Task: estimate the r2SCAN result for Ga3InSe4Te2 in Cm (remark: without LO-TO splitting).
Answer: ω_max(Γ) 280 1/cm

Q: What does Stillinger-Weber (force field) give for Cd2Hg2ZnTe5 (cadmium mercury zinc telluride) in Cm (remark: without LO-TO splitting)?
A: The ω_max(Γ) is 256 1/cm.

Q: What does PBEsol give for TaNb2MoP4 (tantalum niobium molybdenum phosphide) in P3m1 (remark: without LO-TO splitting)?
A: The ω_max(Γ) is 423 1/cm.

Task: estimate the HSE06 result for BaPd2Sn intermetallic in R-3m (at the lattice parameters of BaRh2Sn) (remark: without LO-TO splitting).
Answer: ω_max(Γ) 203 1/cm

Task: estimate the r2SCAN result for CsBrF2 in R-3m (+0.75% biaxial strain in the (0001) plane) (remark: without LO-TO splitting).
Answer: ω_max(Γ) 450 1/cm

Task: estimate the PET-OMat-S (machine-learned potential) result for CuIr3 intermetallic in Cmmm (under uniaxial strain of +2.4% in the [100] direction) (remark: without LO-TO splitting).
Answer: ω_max(Γ) 207 1/cm

Task: estimate the r²SCAN+D3(BJ) result for 3R-tantalum(IV) sulfide (under uniaxial strain of -3% in the [0001] direction) (remark: without LO-TO splitting).
Answer: ω_max(Γ) 413 1/cm
Experimentally, unstrained TaS2 (2H, P63/mmc) has a highest zone-centre phonon of 404 cm⁻¹ (single crystal, 300 K, Raman spectroscopy).

Task: estimate the PET-MAD-S 1.6 (machine-learned potential) result for AsB5P3Sb in R3m (remark: without LO-TO splitting).
Answer: ω_max(Γ) 783 1/cm

Q: What does r2SCAN give for W5Au intermetallic in Cmmm (at the lattice parameters of Ta5Au) (remark: without LO-TO splitting)?
A: The ω_max(Γ) is 165 1/cm.

Q: What does r2SCAN give for Rb2TlInO4 in P2/m (+2% biaxial strain in the (010) plane) (remark: without LO-TO splitting)?
A: The ω_max(Γ) is 456 1/cm.

Task: estimate the PBEsol result for MnRe3Ga4Si4 in I4mm (remark: without LO-TO splitting).
Answer: ω_max(Γ) 444 1/cm

Q: What does r2SCAN give for LaScTa2O8 (lanthanum scandium tantalum oxide) in C2 (-3% (100) biaxial strain) (remark: without LO-TO splitting)?
A: The ω_max(Γ) is 830 1/cm.